Computed values

compound; symmetry; system; functional; remark; result; expt.
CaAgGa3; No. 42; -; r2SCAN; doubtful: the k-mesh, or the interpolation on it, may be too coarse; "cell length a 5.828 Å; b-axis lattice constant 5.830 Å; unit-cell parameter c 11.70 Å"; -
In7AlP2Sb6; Pm; Se substituting for P (next to 4 In), 1 in 4; r2SCAN; -; "cell length a 8.992 Å; b-axis lattice constant 4.538 Å; unit-cell parameter c 12.73 Å; ⟨d⟩ from the doped site to its 4 NNs 2.815 Å; ΔV/V (per-atom volumes) 1.675 %"; -
ordered Sn0.5Ge0.5O2; No. 109; -; r2SCAN; -; "cell length a 6.506 Å; unit-cell parameter c 6.074 Å"; -
Hg2Zn6S5Se3; No. 160; Te-on-Se substitution (site 1 of 3), 1 out of 9; r2SCAN; -; "cell length a 3.969 Å; unit-cell parameter c 79.05 Å; ⟨d⟩ from the doped site to its 4 NNs 2.581 Å; ΔV/V (per-atom volumes) 1.076 %"; -
Sr3ScIn12; No. 123; -; PBEsol; -; "cell length a 4.696 Å; unit-cell parameter c 18.62 Å"; -
Nb2Ir9Rh; No. 123; -; r2SCAN; -; "cell length a 3.879 Å; unit-cell parameter c 11.64 Å"; -
CuCdAlTe3; Cm; -; HSE06; -; "cell length a 14.55 Å; b-axis lattice constant 4.377 Å; unit-cell parameter c 6.258 Å; ρ_calc 5.398 g/cm3; average nearest-neighbor distance ⟨d_NN⟩ 2.636 Å; interaxial angle β in the conventional cell 115.3 °"; -
Ti2WMoTe8; No. 25; Ta-on-Mo substitution, 1 out of 4; rVV10; -; "cell length a 3.680 Å; b-axis lattice constant 13.89 Å; unit-cell parameter c 6.452 Å; ⟨d⟩ from the doped site to its 6 NNs 2.824 Å; ΔV/V (per-atom volumes) 0.540 %"; -
Ba7Ca; Fm-3m; -; r2SCAN; -; cell length a 12.67 Å; -
RhCu3Al6; No. 156; Sn-on-Al substitution (site 1 of 6), 1 out of 18; r2SCAN; -; "cell length a 4.163 Å; unit-cell parameter c 10.03 Å; ⟨d⟩ from the doped site to its 11 NNs 2.862 Å; ΔV/V (per-atom volumes) 1.743 %"; -
ordered GaP0.2As0.8; No. 119; -; HSE06; -; "cell length a 3.990 Å; unit-cell parameter c 28.16 Å; ρ_calc 5.034 g/cm3; average nearest-neighbor distance ⟨d_NN⟩ 2.436 Å; shortest interatomic distance d_min 2.398 Å"; -
Zn3Ga2Ge3N8; Cmm2; Pb substituting for Ga (site 1 of 2), 1 in 4; r2SCAN; -; "cell length a 6.405 Å; b-axis lattice constant 6.457 Å; unit-cell parameter c 9.262 Å; ⟨d⟩ from the doped site to its 4 NNs 2.212 Å; ΔV/V (per-atom volumes) 3.537 %"; -
Cr3Ni12Zn; P4/mmm; -; r2SCAN; -; "cell length a 3.521 Å; unit-cell parameter c 14.12 Å"; -
Hf3Zr2Se10; -; sheet; PBEsol; -; "cell length a 3.731 Å; b-axis lattice constant 16.21 Å; thickness between the outermost atoms 3.164 Å"; -
2H-niobium diselenide; -; -; r2SCAN+D3(BJ); -; "cell length a 3.458 Å; unit-cell parameter c 12.92 Å"; a = 3.45 Å (2H)
Heusler TiFe2Si; -; -; r2SCAN; -; "cell length a 5.645 Å; ρ_calc 6.930 g/cm3; average nearest-neighbor distance ⟨d_NN⟩ 2.444 Å; shortest interatomic distance d_min 2.444 Å"; TiFe2Si (Fm-3m): a = 5.72 Å (film, X-ray diffraction)
Ba2CuZnO4; No. 123; Ga-on-Zn substitution, 1 out of 4; PBEsol; -; "cell length a 3.830 Å; unit-cell parameter c 9.141 Å; ⟨d⟩ from the doped site to its 2 NNs 1.809 Å; ΔV/V (per-atom volumes) -1.572 %"; -
Zr2CoSi; Pmc21; -; r2SCAN; -; "cell length a 3.781 Å; b-axis lattice constant 5.331 Å; unit-cell parameter c 6.842 Å"; -
WAl4; Cm; Sn substituting for Al (site 2 of 7), 1 in 24; r2SCAN; -; "cell length a 5.258 Å; b-axis lattice constant 17.79 Å; unit-cell parameter c 5.239 Å; ⟨d⟩ from the doped site to its 13 NNs 2.952 Å; ΔV/V (per-atom volumes) 1.494 %"; -
A15 Nb3Te; -; Na-on-Nb substitution, 1 out of 24; r2SCAN; -; "cell length a 5.279 Å; ⟨d⟩ from the doped site to its 14 NNs 3.092 Å; ΔV/V (per-atom volumes) 0.630 %"; -
Nb4AlC2; No. 63; In-on-Al substitution, 1 out of 4; r2SCAN; -; "cell length a 3.302 Å; b-axis lattice constant 10.67 Å; unit-cell parameter c 11.34 Å; ⟨d⟩ from the doped site to its 6 NNs 2.747 Å; ΔV/V (per-atom volumes) 1.589 %"; -
Nb2WMo2S10; -; Re-on-Mo substitution (site 2 of 2) in a sheet, 1 out of 4; r2SCAN; -; "cell length a 3.257 Å; b-axis lattice constant 28.20 Å; thickness between the outermost atoms 3.136 Å; ⟨d⟩ from the doped site to its 6 NNs 2.396 Å; per-atom area change ΔA/A_0 -0.621 %"; -
PtRu2NiGe4; No. 6; -; r2SCAN; -; "cell length a 5.641 Å; b-axis lattice constant 3.254 Å; unit-cell parameter c 6.490 Å; interaxial angle β in the conventional cell 90.08 °"; -
lithium tantalate (LiTaO3); No. 63; Mo-on-Ta substitution, 1 out of 6; PBEsol; -; "cell length a 6.542 Å; b-axis lattice constant 7.594 Å; unit-cell parameter c 5.611 Å; ⟨d⟩ from the doped site to its 5 NNs 1.922 Å; ΔV/V (per-atom volumes) -0.280 %"; -
chalcopyrite AGSe; No. 122; -; HSE06; -; "cell length a 6.028 Å; unit-cell parameter c 11.06 Å"; a = 5.97 Å (chalcopyrite, X-ray diffraction)
Y8Sb3Te4; No. 12; Bi-on-Sb substitution (site 1 of 2), 1 out of 6; r2SCAN; -; "cell length a 12.24 Å; b-axis lattice constant 12.26 Å; unit-cell parameter c 8.643 Å; ⟨d⟩ from the doped site to its 6 NNs 3.065 Å; ΔV/V (per-atom volumes) 0.397 %"; -
InZnBr3; No. 1; Hg-on-Zn substitution (site 1 of 2), 1 out of 6; PBEsol; -; "cell length a 6.486 Å; b-axis lattice constant 6.648 Å; unit-cell parameter c 8.492 Å; ⟨d⟩ from the doped site to its 4 NNs 2.642 Å; ΔV/V (per-atom volumes) 1.549 %"; -
KRhTe2; No. 160; Pt-on-Rh substitution, 1 out of 7; r2SCAN; -; "cell length a 4.105 Å; unit-cell parameter c 23.39 Å; ⟨d⟩ from the doped site to its 6 NNs 2.743 Å; ΔV/V (per-atom volumes) 0.618 %"; -
alpha-cadmium diphosphide; -; Fe-on-P substitution (site 1 of 2), 1 out of 16; r2SCAN; -; "cell length a 9.986 Å; b-axis lattice constant 5.393 Å; unit-cell parameter c 5.219 Å; ⟨d⟩ from the doped site to its 2 NNs 2.224 Å; ΔV/V (per-atom volumes) 0.103 %"; -
MgScNi; No. 123; -; r2SCAN; -; "cell length a 3.190 Å; unit-cell parameter c 10.40 Å; ρ_calc 4.015 g/cm3; average nearest-neighbor distance ⟨d_NN⟩ 2.755 Å; shortest interatomic distance d_min 2.650 Å"; -
A15 V3Pd; Pm-3n; Mn substituting for V, 1 in 24; r2SCAN; doubtful; "cell length a 4.795 Å; ⟨d⟩ from the doped site to its 14 NNs 2.791 Å; ΔV/V (per-atom volumes) 0.883 %"; -
MgAg2InF7 weberite; -; Ti-on-In substitution, 1 out of 4; r2SCAN; -; "cell length a 7.444 Å; b-axis lattice constant 10.54 Å; unit-cell parameter c 7.774 Å; ⟨d⟩ from the doped site to its 6 NNs 1.954 Å; ΔV/V (per-atom volumes) -1.093 %"; -